DFT results

Crystal; Symmetry; Case; Method; Remark; Result; expt.
InGa5TeSe5; -; neutral V_Se center (site 1 of 5) in a sheet, 36 atoms per supercell, pure elements as reference; hybrid DFT (HSE06); doubtful: it includes the strain energy of another functional's geometry; E_form 2.82 eV; -
Cd6HgS6Se; R3m, no. 160; neutral V_S center (site 2 of 6), 42-atom supercell; TPSSh; -; "theoretical largest gap near EF 1.309 eV; theoretical energy gap between occupied and unoccupied states 1.309 eV"; -
Y3Al; Pm-3m; (111) surface, 10.9 Å film; HSE12s; -; electron work function 3.50 eV; -
SbTeCl; -; neutral V_Sb center in a sheet, 36-atom supercell; DFT (r2SCAN); -; "total spin moment per cell 1 μ_B; maximum site-projected spin moment 0.197 μ_B"; -
Ta4Co3; P6/mmm, no. 191; neutral V_Ta center (15-fold site), 28-atom supercell; DFT (r2SCAN); -; "avg. 1NN radial relaxation around the defect (+ outward, − inward) 0.021 angstrom; maximum displacement of a host atom from its unrelaxed position 0.147 angstrom"; -
NaCl-type CdS; -; substitutional vanadium impurity at the Cd site, 12.5% V substitution; TASK; -; "total spin moment per cell 3 μ_B; maximum site-projected spin moment 2.644 μ_B"; -
MgPtCuIn(110) surface; F-43m, no. 216; film thickness 9.0 Å; DFT (PBEsol); doubtful; density of states within about 0.2 eV of the Fermi energy 0.298 states/eV per atom; -
TiTa2Mo(010) surface; Immm, no. 71; film thickness 6.9 Å; hybrid DFT (HSE06); -; theoretical bandgap energy 0.00 eV; -
RbVN2; Fd-3m; neutral N vacancy, 32-atom cell, from the pure elements; hybrid DFT (HSE06); doubtful: it includes the strain energy of another functional's geometry; E_form 2.88 eV; -
CuAu3Li16; I4/m, no. 87; -; hybrid DFT (HSE06); -; density of states within about 0.4 eV of the Fermi energy 0.308 states/eV per atom; -
TiNbGe; P-62m, no. 189; neutral V_Ge center (6-fold site), 27 atoms per supercell, pure elements as reference; MACE-MPA-0 (machine-learned potential); -; E_form 2.81 eV; -
NbRu2NiAl2; Amm2, no. 38; -; DFT (r2SCAN); -; "a 3.121 angstrom; b lattice parameter 4.198 angstrom; unit cell dimension c 12.61 angstrom"; -
Sc2InF7; Cmmm, no. 65; neutral F_i center, 30 atoms per supercell, pure elements as reference; DFT (PBEsol); -; E_form -1.83 eV; -
ordered Ga1.5Al0.5NP; Amm2, no. 38; Hg_Al center, 1/4 substitution; DFT (r2SCAN); doubtful; substitutional energy 3.26 eV; -
zircon-type ScVO4; I41/amd; Li substituting for Sc, 1 in 6; RS-DDH; -; "theoretical largest gap near EF 3.168 eV; theoretical energy gap between occupied and unoccupied states 0.818 eV; maximum site-projected spin moment 0.430 μ_B"; undoped ScVO4 (I41/amd): optical gap 3.49 eV (77 K, lowest band of the luminescence excitation spectrum)
SrInP(100) surface; P4/nmm, no. 129; film thickness 10.7 Å; HSE12; doubtful; electron work function 3.65 eV; -
MgLa4Ru; F-43m; Fe substituting for Ru, 1 in 4; BEEF-vdW; doubtful: it includes the strain energy of another functional's geometry; substitutional energy 1.20 eV; -
TaIr; Pmma, no. 51; Nb_Ta center (site 2 of 2), 4.17% Nb substitution; hybrid DFT (HSE06); doubtful: the cells may differ in a second way, such as a distortion that only some of them made, so their differences needn't come from the stated change; density of states within about 0.4 eV of the Fermi energy 0.361 states/eV per atom; -
Sn2HgS3(100) surface; I4/mmm, no. 139; film thickness 8.1 Å; DFT (r2SCAN); -; valence band maximum below the vacuum level 5.06 eV; -
beta-Ti3Au; Pm-3n; Mn substituting for Ti, 1 in 24; r²SCAN+rVV10; doubtful: the cells may be in different spin or electronic states, so their differences needn't come from the stated change; substitutional energy 0.02 eV; -
ordered In0.25Ga0.25Al0.5N; Amm2, no. 38; neutral V_Ga center, 32-atom supercell; hybrid DFT (HSE06); -; "total spin moment per cell 3 μ_B; maximum site-projected spin moment 0.539 μ_B"; -
LaVNiP2(100) surface; I-4m2, no. 119; film thickness 3.8 Å; r²SCAN+rVV10; doubtful: it includes the strain energy of another functional's geometry; specific surface energy 1.39 J m-2; -
TiSi3C4; Cm, no. 8; -; r²SCAN+D3(BJ)-ATM; -; orientationally averaged effective hole mass (harmonic average) 1.174 m_0; -
ordered Hf3.5Ti0.5C3N; Cm, no. 8; neutral V_N center (site 1 of 2), 32 atoms per supercell, pure elements as reference; hybrid DFT (HSE06); doubtful: it includes the strain energy of another functional's geometry; E_form 3.55 eV; -